Simulation summary

With Boltzmann equation in the hybrid HSE06, we obtain for P4 Sr3 (space group No. 43) a share of the lattice thermal conductivity that is tunnelling between modes at 300 K by the Boltzmann equation in HSE06 of 7.19 %, a ratio of the best direction's lattice thermal conductivity to the worst's at 300 K by the Boltzmann equation in HSE06 of 1.25, a lattice thermal conductivity in its worst direction at 300 K by the Boltzmann equation in HSE06 of 1.87 W/(m K), a mean width of the phonons, as a share of their frequency, at 300 K by the Boltzmann equation in HSE06 of 2.03 % and a mean lattice thermal conductivity in HSE06 at 300 K of 2.11 W/(m K).

With Boltzmann equation in the hybrid HSE06, we obtain for Mg1 S2 Zn1 (space group No. 115) a share of the lattice thermal conductivity that is tunnelling between modes at 300 K by the Boltzmann equation in HSE06 of 0.53 %, a ratio of the best direction's lattice thermal conductivity to the worst's at 300 K by the Boltzmann equation in HSE06 of 1.25, a lattice thermal conductivity in its worst direction at 300 K by the Boltzmann equation in HSE06 of 14.93 W/(m K), a mean width of the phonons, as a share of their frequency, at 300 K by the Boltzmann equation in HSE06 of 0.94 % and a mean lattice thermal conductivity in HSE06 at 300 K of 17.45 W/(m K).

Calculations on NaCaTiTaO6 (space group Pc) with Boltzmann equation in the hybrid HSE06 yield a share of the lattice thermal conductivity that is tunnelling between modes at 300 K by the Boltzmann equation in HSE06 of 30.62 %, a ratio of the best direction's lattice thermal conductivity to the worst's at 300 K by the Boltzmann equation in HSE06 of 1.07, a lattice thermal conductivity in its worst direction at 300 K by the Boltzmann equation in HSE06 of 2.94 W/(m K), a mean width of the phonons, as a share of their frequency, at 300 K by the Boltzmann equation in HSE06 of 3.55 % and a mean lattice thermal conductivity in HSE06 at 300 K of 3.01 W/(m K).

Calculations on Al1 Sb1 Te1 Zn1 (space group No. 160) with Boltzmann equation in the hybrid HSE06 yield a share of the lattice thermal conductivity that is tunnelling between modes at 300 K by the Boltzmann equation in HSE06 of 0.00 %, a ratio of the best direction's lattice thermal conductivity to the worst's at 300 K by the Boltzmann equation in HSE06 of 1.13, a lattice thermal conductivity in HSE06 at 300 K in the worst direction of 14.2 W/(m K), a mean width of the phonons, as a share of their frequency, at 300 K by the Boltzmann equation in HSE06 of 0.60 % and a mean lattice thermal conductivity at 300 K by the Boltzmann equation in HSE06 of 15.44 W/(m K).

With Boltzmann equation in the hybrid HSE06, we obtain for B2 Ga1 O6 Sc1 (space group No. 148) a share of the lattice thermal conductivity that is tunnelling between modes at 300 K by the Boltzmann equation in HSE06 of 3.00 %, a ratio of the best direction's lattice thermal conductivity to the worst's at 300 K by the Boltzmann equation in HSE06 of 1.19, a lattice thermal conductivity in its worst direction at 300 K by the Boltzmann equation in HSE06 of 12.24 W/(m K), a mean width of the phonons, as a share of their frequency, at 300 K by the Boltzmann equation in HSE06 of 1.20 % and a mean lattice thermal conductivity in HSE06 at 300 K of 13.8 W/(m K).

Calculations on Ruddlesden-Popper strontium orthotitanate with Boltzmann equation in the hybrid HSE06 yield a share of the lattice thermal conductivity that is tunnelling between modes at 300 K by the Boltzmann equation in HSE06 of 9.16 %, a ratio of the best direction's lattice thermal conductivity to the worst's at 300 K by the Boltzmann equation in HSE06 of 1.34, a lattice thermal conductivity in HSE06 at 300 K in the worst direction of 4.67 W/(m K), a mean width of the phonons, as a share of their frequency, at 300 K by the Boltzmann equation in HSE06 of 3.89 % and a mean lattice thermal conductivity at 300 K by the Boltzmann equation in HSE06 of 5.73 W/(m K). In the lab, Sr2TiO4 (I4/mmm) shows a thermal conductivity of 2.9 W/(m K) (film, 200 nm, along c, 295 K, time-domain thermoreflectance).

Calculations on scheelite hafnium germanate with Boltzmann equation in the hybrid HSE06 yield a share of the lattice thermal conductivity that is tunnelling between modes at 300 K by the Boltzmann equation in HSE06 of 3.01 %, a ratio of the best direction's lattice thermal conductivity to the worst's at 300 K by the Boltzmann equation in HSE06 of 1.43, a lattice thermal conductivity in its worst direction at 300 K by the Boltzmann equation in HSE06 of 9.59 W/(m K), a mean width of the phonons, as a share of their frequency, in HSE06 at 300 K of 1.1 % and a mean lattice thermal conductivity in HSE06 at 300 K of 12.36 W/(m K).

With Boltzmann equation in the hybrid HSE06, we obtain for LuAuO2 (space group R-3m) a share of the lattice thermal conductivity that is tunnelling between modes at 300 K by the Boltzmann equation in HSE06 of 0.57 %, a ratio of the best direction's lattice thermal conductivity to the worst's at 300 K by the Boltzmann equation in HSE06 of 1.48, a lattice thermal conductivity in its worst direction at 300 K by the Boltzmann equation in HSE06 of 13.58 W/(m K), a mean width of the phonons, as a share of their frequency, at 300 K by the Boltzmann equation in HSE06 of 1.37 % and a mean lattice thermal conductivity in HSE06 at 300 K of 15.77 W/(m K).

Calculations on Ba2 O9 V3 (space group No. 4) with Boltzmann equation in the hybrid HSE06 yield a share of the lattice thermal conductivity that is tunnelling between modes at 300 K by the Boltzmann equation in HSE06 of 42.67 % and a mean width of the phonons, as a share of their frequency, at 300 K by the Boltzmann equation in HSE06 of 5.01 %.

With Boltzmann equation in the hybrid HSE06, we obtain for B1 Ca3 N3 (space group No. 123) a share of the lattice thermal conductivity that is tunnelling between modes at 300 K by the Boltzmann equation in HSE06 of 2.55 %, a ratio of the best direction's lattice thermal conductivity to the worst's at 300 K by the Boltzmann equation in HSE06 of 2.86, a lattice thermal conductivity in its worst direction at 300 K by the Boltzmann equation in HSE06 of 4.16 W/(m K), a mean width of the phonons, as a share of their frequency, at 300 K by the Boltzmann equation in HSE06 of 1.83 % and a mean lattice thermal conductivity in HSE06 at 300 K of 9.31 W/(m K).

Calculations on Mg1 S3 Zn2 (space group No. 36) with Boltzmann equation in the hybrid HSE06 yield a share of the lattice thermal conductivity that is tunnelling between modes at 300 K by the Boltzmann equation in HSE06 of 0.93 %, a ratio of the best direction's lattice thermal conductivity to the worst's at 300 K by the Boltzmann equation in HSE06 of 1.15, a lattice thermal conductivity in HSE06 at 300 K in the worst direction of 14.5 W/(m K), a mean width of the phonons, as a share of their frequency, at 300 K by the Boltzmann equation in HSE06 of 1.28 % and a mean lattice thermal conductivity at 300 K by the Boltzmann equation in HSE06 of 15.52 W/(m K).

With Boltzmann equation in the hybrid HSE06, we obtain for scheelite-type CaMoO4 (space group I41/a) a share of the lattice thermal conductivity that is tunnelling between modes at 300 K by the Boltzmann equation in HSE06 of 12.89 %, a ratio of the best direction's lattice thermal conductivity to the worst's at 300 K by the Boltzmann equation in HSE06 of 1.12, a lattice thermal conductivity in its worst direction at 300 K by the Boltzmann equation in HSE06 of 2.68 W/(m K), a mean width of the phonons, as a share of their frequency, at 300 K by the Boltzmann equation in HSE06 of 2.78 % and a mean lattice thermal conductivity in HSE06 at 300 K of 2.9 W/(m K). When it is measured, the thermal conductivity is 3.97 W/(m K) (298 K).

With Boltzmann equation in the hybrid HSE06, we obtain for orthorhombic CaZrO3 (space group Pnma) a share of the lattice thermal conductivity that is tunnelling between modes at 300 K by the Boltzmann equation in HSE06 of 15.42 %, a ratio of the best direction's lattice thermal conductivity to the worst's at 300 K by the Boltzmann equation in HSE06 of 1.17, a lattice thermal conductivity in its worst direction at 300 K by the Boltzmann equation in HSE06 of 3.98 W/(m K), a mean width of the phonons, as a share of their frequency, in HSE06 at 300 K of 2.8 % and a mean lattice thermal conductivity in HSE06 at 300 K of 4.38 W/(m K). Measurements on it find a thermal conductivity of 4.6 W/(m K) (commercial dielectric ceramic grade).

With Boltzmann equation in the hybrid HSE06, we obtain for hausmannite (trimanganese tetraoxide) a share of the lattice thermal conductivity that is tunnelling between modes at 300 K by the Boltzmann equation in HSE06 of 4.56 % and a mean width of the phonons, as a share of their frequency, at 300 K by the Boltzmann equation in HSE06 of 1.72 %.

With Boltzmann equation in the hybrid HSE06, we obtain for Al4 O8 Si1 (space group No. 12) a share of the lattice thermal conductivity that is tunnelling between modes at 300 K by the Boltzmann equation in HSE06 of 1.94 %, a ratio of the best direction's lattice thermal conductivity to the worst's at 300 K by the Boltzmann equation in HSE06 of 2.48, a lattice thermal conductivity in its worst direction at 300 K by the Boltzmann equation in HSE06 of 17.24 W/(m K), a mean width of the phonons, as a share of their frequency, in HSE06 at 300 K of 1.0 % and a mean lattice thermal conductivity at 300 K by the Boltzmann equation in HSE06 of 28.22 W/(m K).

Calculations on Al4 As4 Hg1 S1 (space group No. 160) with Boltzmann equation in the hybrid HSE06 yield a share of the lattice thermal conductivity that is tunnelling between modes at 300 K by the Boltzmann equation in HSE06 of 1.00 %, a ratio of the best direction's lattice thermal conductivity to the worst's at 300 K by the Boltzmann equation in HSE06 of 5.66, a lattice thermal conductivity in its worst direction at 300 K by the Boltzmann equation in HSE06 of 2.25 W/(m K), a mean width of the phonons, as a share of their frequency, at 300 K by the Boltzmann equation in HSE06 of 1.40 % and a mean lattice thermal conductivity in HSE06 at 300 K of 9.25 W/(m K).

Calculations on Bi4 O9 Zn1 (space group No. 13) with Boltzmann equation in the hybrid HSE06 yield a share of the lattice thermal conductivity that is tunnelling between modes at 300 K by the Boltzmann equation in HSE06 of 27.80 %, a ratio of the lattice thermal conductivity in HSE06 at 300 K in the best direction to that in the worst of 1.38, a lattice thermal conductivity in HSE06 at 300 K in the worst direction of 1.29 W/(m K), a mean width of the phonons, as a share of their frequency, in HSE06 at 300 K of 3.5 % and a mean lattice thermal conductivity at 300 K by the Boltzmann equation in HSE06 of 1.53 W/(m K).

With Boltzmann equation in the hybrid HSE06, we obtain for Al3 Ga1 N4 (space group No. 6) a share of the lattice thermal conductivity that is tunnelling between modes at 300 K by the Boltzmann equation in HSE06 of 0.06 %, a ratio of the best direction's lattice thermal conductivity to the worst's at 300 K by the Boltzmann equation in HSE06 of 1.44, a lattice thermal conductivity in its worst direction at 300 K by the Boltzmann equation in HSE06 of 121.83 W/(m K), a mean width of the phonons, as a share of their frequency, at 300 K by the Boltzmann equation in HSE06 of 0.25 % and a mean lattice thermal conductivity in HSE06 at 300 K of 142.71 W/(m K).

Calculations on La4 Pt1 Te3 (space group No. 65) with Boltzmann equation in the hybrid HSE06 yield a share of the lattice thermal conductivity that is tunnelling between modes at 300 K by the Boltzmann equation in HSE06 of 6.95 % and a mean width of the phonons, as a share of their frequency, at 300 K by the Boltzmann equation in HSE06 of 1.90 %.

With Boltzmann equation in the hybrid HSE06, we obtain for defect chalcopyrite zinc aluminum telluride a share of the lattice thermal conductivity that is tunnelling between modes at 300 K by the Boltzmann equation in HSE06 of 0.62 %, a ratio of the best direction's lattice thermal conductivity to the worst's at 300 K by the Boltzmann equation in HSE06 of 1.14, a lattice thermal conductivity in its worst direction at 300 K by the Boltzmann equation in HSE06 of 5.57 W/(m K), a mean width of the phonons, as a share of their frequency, in HSE06 at 300 K of 0.8 % and a mean lattice thermal conductivity in HSE06 at 300 K of 5.82 W/(m K).

With Boltzmann equation in the hybrid HSE06, we obtain for Sc1 Sr1 Te4 Y1 (space group No. 10) a share of the lattice thermal conductivity that is tunnelling between modes at 300 K by the Boltzmann equation in HSE06 of 4.04 %, a ratio of the best direction's lattice thermal conductivity to the worst's at 300 K by the Boltzmann equation in HSE06 of 1.98, a lattice thermal conductivity in its worst direction at 300 K by the Boltzmann equation in HSE06 of 1.62 W/(m K), a mean width of the phonons, as a share of their frequency, at 300 K by the Boltzmann equation in HSE06 of 1.79 %, a mean lattice thermal conductivity at 300 K by the Boltzmann equation in HSE06 of 2.63 W/(m K) and a mean lattice thermal conductivity in HSE06 at 300 K in grains of 20 nm of 1.36 W/(m K).

Calculations on magnesium zirconate (MgZrO₃) (space group No. 161) with Boltzmann equation in the hybrid HSE06 yield a share of the lattice thermal conductivity that is tunnelling between modes at 300 K by the Boltzmann equation in HSE06 of 3.72 %, a ratio of the best direction's lattice thermal conductivity to the worst's at 300 K by the Boltzmann equation in HSE06 of 1.12, a lattice thermal conductivity in its worst direction at 300 K by the Boltzmann equation in HSE06 of 9.90 W/(m K), a mean width of the phonons, as a share of their frequency, at 300 K by the Boltzmann equation in HSE06 of 1.57 %, a mean lattice thermal conductivity at 300 K by the Boltzmann equation in HSE06 of 10.31 W/(m K) and a mean lattice thermal conductivity in HSE06 at 300 K in grains of 20 nm of 3.87 W/(m K).

With Boltzmann equation in the hybrid HSE06, we obtain for Hg1 Mg4 S5 (space group No. 160) a share of the lattice thermal conductivity that is tunnelling between modes at 300 K by the Boltzmann equation in HSE06 of 2.22 %, a ratio of the best direction's lattice thermal conductivity to the worst's at 300 K by the Boltzmann equation in HSE06 of 7.18, a lattice thermal conductivity in its worst direction at 300 K by the Boltzmann equation in HSE06 of 1.49 W/(m K), a mean width of the phonons, as a share of their frequency, at 300 K by the Boltzmann equation in HSE06 of 1.73 % and a mean lattice thermal conductivity in HSE06 at 300 K of 7.6 W/(m K).

Calculations on scheelite calcium tungsten oxide with Boltzmann equation in the hybrid HSE06 yield a share of the lattice thermal conductivity that is tunnelling between modes at 300 K by the Boltzmann equation in HSE06 of 14.65 %, a ratio of the best direction's lattice thermal conductivity to the worst's at 300 K by the Boltzmann equation in HSE06 of 1.05, a lattice thermal conductivity in its worst direction at 300 K by the Boltzmann equation in HSE06 of 2.30 W/(m K), a mean width of the phonons, as a share of their frequency, at 300 K by the Boltzmann equation in HSE06 of 3.17 % and a mean lattice thermal conductivity in HSE06 at 300 K of 2.37 W/(m K). In experiments on it, the thermal conductivity is 4.6 W/(m K) (single crystal).